Calculated properties

Formula & Space group & System & Functional & Remark & Result & experimental value \\
\hline
Gd3RuN4 & Pmmm & - & r2SCAN, with independent particles & - & film's extinction coefficient k at 193 nm 1.45; film's refractive index n at 193 nm 2.27 & - \\
monoclinic zirconium dioxide & P21/c & - & r2SCAN & - & calculated least direct gap 4.20 eV & smallest direct gap = 5.3 eV (monoclinic, electron energy loss spectroscopy) \\
scandium monogermanide & Pnma & spin-orbit: if heavy & isotropic Eliashberg theory in r2SCAN & - & superconducting temperature by isotropic Eliashberg theory 0.0 K & - \\
BaCu2 & P6/mmm & - & r2SCAN & - & net moment 0.0 μB/atom & - \\
anti-ThCr2Si2-type La2BiO2 & - & - & r2SCAN & - & contrast of the reflectance between polarisations at 633 nm 21 points; mean ε2 of the transitions between bands from 800 to 2500 nm 0.3; mean absorption of a small sphere in water from 700 to 1350 nm 28.1 μm² per μm³; mean absorption of a small sphere in water from 400 to 700 nm 6.0 μm² per μm³ & - \\
LiY3MgAs4(001) surface & P2/m & - & r2SCAN+rVV10 & - & surface energy 0.7 J/m2 & - \\
La3MoO6 & R-3 & - & r2SCAN+U & - & bulk modulus 124 GPa & - \\
LaInSb2(11-1) surface & P21/m & - & r2SCAN+rVV10 & perhaps lowered by a distortion & surface energy 0.8 J/m2 & - \\